Simulation summary

[PET-OMAD-S (machine-learned potential)] Ti6ZnSn intermetallic (#200) (remark: without LO-TO splitting): top zone-centre optical mode = 262 cm⁻¹
[r2SCAN+SOC] CsNS3 (#160) (remark: doubtful: it includes the strain energy of another functional's geometry): ΔEf = -0.1 eV/atom
[HSE06] gold gallium selenide AuGaSe2 (#84), ε_biax = +2% in the (110) plane: softest optical mode frequency at q = 0 (negative if unstable) = 43.46 cm⁻¹
[PBEsol] Li2Hg2PSb (#160), -0.5% uniaxial strain parallel to [1-100]: softest optical mode frequency at q = 0 (negative if unstable) = 28.53 cm⁻¹
[HSE06] LuSc3N4 (P4/mmm) (remark: doubtful): calculated band-gap energy = 0.7 eV
[HSE06] B-Ta2O5, under an applied pressure of 3 GPa: calculated band-gap energy = 4.8 eV [measured: Ta2O5 (Amm2) at ambient pressure: band gap = 4.0 eV (powder, diffuse reflectance)]
[HSE06+D3(BJ)] HfSnS2Te2 (#156): DOS near EF (about ±0.2 eV) = 0.117 states/eV per atom, shear modulus (VRH average) = 19.32 GPa, VRH Young's modulus = 49.55 GPa, stiffness matrix element C11 = 97.27 GPa, stiffness matrix element C12 = 33.00 GPa, stiffness matrix element C13 = 15.95 GPa
[r²SCAN] potassium tantalum fluoride KTaF6 (#225) (remark: doubtful): electron effective mass = 8.00 m_e
[PBEsol] silver manganese lead sulfide Ag2MnPbS4 (#121): volume per atom = 23 Å^3/atom
[PBEsol] YRu2GeP (I4mm): softest optical mode frequency at q = 0 (negative if unstable) = 130.1 cm⁻¹, phonon-limited basal-plane resistivity at 300 K = 20.13 μΩ-cm, phonon-induced electrical resistivity in the c direction at 300 K = 8.187 μΩ-cm, λep = 0.250, electronic mean free path ℓ at 300 K = 10.83 nm
[HISS] Sr2Au2InAg intermetallic (#1): DOS near EF (about ±0.4 eV) = 0.440 states/eV per atom, E_mix (ref. SrAuAg and SrAuIn, both C2/m) = 14.48 meV per atom
[r²SCAN] tantalum titanium silicide TaTiSi4 (#8): ΔEf = 0.0 eV/atom
[AM05] MgNb2Ir3 intermetallic (#123): calculated band-gap energy = 0.0 eV
[HSE03] InAlPAs (#160): calculated Eg (direct) = 1.865 eV
[PET-OMAD-S+D3(BJ) (machine-learned potential)] ZrS2 (R-3m), at 1.5 GPa (remark: without LO-TO splitting): top zone-centre optical mode = 340 cm⁻¹ [measured: ZrS2 (P-3m1) at ambient pressure: highest zone-centre phonon = 335 cm⁻¹ (Raman at room temperature)]
[rev-vdW-DF2+U] CuV2O6 (P-1), -0.5% uniaxial strain along [001]: largest local spin magnetic moment μ_spin = 0.749 Bohr magnetons [measured: CuV2O6 (P-1): ordered moment = 0.72 μB (for Cu, assuming one of two possible magnetic structures, extrapolated to 0 K, by neutron diffraction, on a powder)]